According to GGA-PBEsol, W2MoCrC4 (Pmm2) (under biaxial strain of -1% in the (001) plane) has a density of electronic states g(E) within roughly 0.2 eV on either side of the Fermi level of 0.215 states/eV per atom, a total energy per atom referenced to zero strain of 5.358 meV/atom and a mean in-plane stress σ∥ (positive = tensile) of -8.721 GPa.
As measured, BaYMn2O5 (P4/nmm) has an ordered moment of 3.91 μB (for Mn, powder neutron diffraction). According to RPBE, BaYMn2O5 (P4/mmm) (remark: not the ground state) has a density of electronic states g(E) within roughly 0.2 eV on either side of the Fermi level of 0.264 states/eV per atom, a spin polarization around the Fermi energy of 15.87 % and a maximum spin magnetic moment on a single atom of 3.527 μ_B.
At the PBE+D2 level, NiAsSe3 (C2/m) shows a density of electronic states g(E) within roughly 0.2 eV on either side of the Fermi level of 0.595 states/eV per atom.
At the GGA-PBE level, Ti2Pd3 (Cmcm) shows a density of electronic states g(E) within roughly 0.2 eV on either side of the Fermi level of 0.819 states/eV per atom.
According to GGA-PBE, WNi2Al (Fm-3m) (at 8 GPa) has a density of electronic states g(E) within roughly 0.2 eV on either side of the Fermi level of 0.641 states/eV per atom.
At the GGA-PBE level, kappa-carbide Fe3AlC (under biaxial strain of -0.75% in the (110) plane) shows a density of electronic states g(E) within roughly 0.2 eV on either side of the Fermi level of 1.076 states/eV per atom, a spin polarization around the Fermi energy of -40.70 % and a maximum spin magnetic moment on a single atom of 0.927 μ_B.
At the GGA-PBEsol level, B2 CuY shows a density of electronic states g(E) within roughly 0.2 eV on either side of the Fermi level of 0.586 states/eV per atom, a mean Fermi velocity ⟨vF⟩ of 5.805 10⁵ m/s, a Drude plasma energy ħω_p averaged over directions of 5.036 eV and a bulk resistivity × MFP, directional mean of 11.69 10⁻¹⁶ Ω m².
According to DFT-LDA, hexagonal MnNiGe (P63/mmc) has a density of electronic states g(E) within roughly 0.2 eV on either side of the Fermi level of 0.724 states/eV per atom, a spin polarization around the Fermi energy of -14.75 % and a maximum spin magnetic moment on a single atom of 2.557 μ_B.
At the GGA-PBEsol level, Ca2HgSb (Fm-3m) (+3% biaxial strain parallel to (111), zero out-of-plane strain) shows a density of electronic states g(E) within roughly 0.2 eV on either side of the Fermi level of 0.775 states/eV per atom, a mean Fermi velocity ⟨vF⟩ of 5.578 10⁵ m/s and a mean in-plane stress σ∥ (positive = tensile) of 2.408 GPa.
At the GGA-PBE level, AuIn2Sb2 (P-3m1) (pressurized to 1 GPa) (remark: doubtful: the cells may differ in a second way, such as a distortion that only some of them made, so their differences needn't come from the stated change) shows a density of electronic states g(E) within roughly 0.2 eV on either side of the Fermi level of 0.542 states/eV per atom.
At the GGA-PBEsol level, V3Fe3Co2 (P-4m2) (under biaxial strain of -0.5% in the (001) plane) shows a density of electronic states g(E) within roughly 0.2 eV on either side of the Fermi level of 0.899 states/eV per atom, a spin polarization around the Fermi energy of 5.54 %, a maximum spin magnetic moment on a single atom of 2.254 μ_B, a total energy per atom referenced to zero strain of 0.614 meV/atom and a mean in-plane stress σ∥ (positive = tensile) of -1.581 GPa.
At the GGA-PBEsol level, PbO (P42/mmc) (remark: doubtful) shows a density of electronic states g(E) within roughly 0.2 eV on either side of the Fermi level of 0.398 states/eV per atom and a mean Fermi velocity ⟨vF⟩ of 2.579 10⁵ m/s.
At the GGA-PBEsol level, PtNi3Al4 (P4/mmm) shows a density of electronic states g(E) within roughly 0.2 eV on either side of the Fermi level of 0.410 states/eV per atom.
According to GGA-PBE, LaTe (P63/mmc) has a density of electronic states g(E) within roughly 0.2 eV on either side of the Fermi level of 0.754 states/eV per atom.
At the GGA-PBE level, InBeP (P4/nmm) shows a density of electronic states g(E) within roughly 0.2 eV on either side of the Fermi level of 0.207 states/eV per atom, a single-crystal elastic constant C11 of 130.3 GPa, a single-crystal elastic constant C12 of 7.31 GPa, a single-crystal elastic constant C13 of 13.15 GPa, a single-crystal elastic constant C33 of 72.21 GPa and a single-crystal elastic constant C44 of 16.23 GPa.
According to AM05, shandite-type Rh3Pb2Se2 has a density of electronic states g(E) within roughly 0.2 eV on either side of the Fermi level of 0.471 states/eV per atom.